tetragonal AuF4Na in I4/mcm (-1% biaxial strain in the (110) plane) was studied in PET-OMat-S (machine-learned potential), where its strain energy E_s equals 0.593 meV per atom and its average in-plane normal stress (+ tensile, − compressive) equals -0.681 GPa.
Ba2HgZnO4 in P2 (+4.5% biaxial strain in the (100) plane) was studied in LDA, where its calculated E_gap equals 1.38 eV.
tetragonal In2Te5 in I4/m (+2.25% uniaxial strain along [001]) was studied in PBEsol (remark: without LO-TO splitting), where its maximum zone-center phonon frequency (no LO-TO splitting) equals 184 1/cm.
A free-standing 2D crystal of GeSe (-1% biaxial strain in its plane) was studied in PET-OMAD-S (machine-learned potential), where its lowest ω_opt(Γ) (< 0 if imaginary) equals 72.97 1/cm.
monoclinic LiSSeV in Cm was studied in RPBE, where its net magnetization equals 0.00 Bohr magnetons per atom.
tetragonal O2Sb in I41/amd was studied in PBEsol, where its E_form equals -1.28 eV per atom. When O2Sb (Pna21) is measured, the formation enthalpy is -453.6 kJ/mol, or -1.567 eV/atom (298 K, Kubaschewski thermochemical tables).
Within r2SCAN, tetragonal N2TiZr in P4/mmm (+1% uniaxial strain along [001], other dimensions held) is found to have a N(E) within ~0.2 eV of E_F of 0.420 states/eV per atom.
Within PBE, SrAg2As2 in P4/nmm is found to have a N(E) within ~0.2 eV of E_F of 0.294 states/eV per atom.
Within PBEsol, trigonal AlIn3Sb4 in P3m1 is found to have a B_0 of 41 GPa.
Within PET-OMat-S (machine-learned potential), Sb in I41/amd (remark: without LO-TO splitting) is found to have a maximum zone-center phonon frequency (no LO-TO splitting) of 77 1/cm. As measured, Sb (R-3m) has a highest zone-centre phonon of 150.8 cm⁻¹ (single crystal, 290 K, femtosecond pump-probe reflectivity).
tetragonal AuCdSb3 in I4mm was studied in rVV10, where its volume per atom equals 27.7 Å^3/atom.
orthorhombic C2Ge2NbSi3 in Amm2 was studied in PBE, where its N(E) within ~0.2 eV of E_F equals 0.326 states/eV per atom.
rhombohedral AgCl2Li in R-3m (+1% uniaxial strain along [0001], other dimensions held) was studied in PBEsol (remark: without LO-TO splitting), where its maximum zone-center phonon frequency (no LO-TO splitting) equals 275 1/cm.
Within r2SCAN, hexagonal P2Y in P6/mmm is found to have a calculated E_gap of 0.00 eV.
orthorhombic NbO6SbSr2 in Pmm2 was studied in PBEsol, where its ρ equals 5.066 g/cc, its mean NN distance equals 2.063 Å, its length of lattice vector a equals 4.006 Å, its length of lattice vector b equals 7.948 Å, its lattice constant c equals 5.002 Å and its ⟨d⟩ from the Sb site to its 5 NNs equals 2.197 Å.
HgZn2SeTe2 in P3m1 (-3.6% biaxial strain in the (0001) plane, other dimensions held) was studied in PBEsol, where its lowest ω_opt(Γ) (< 0 if imaginary) equals 14.10 1/cm.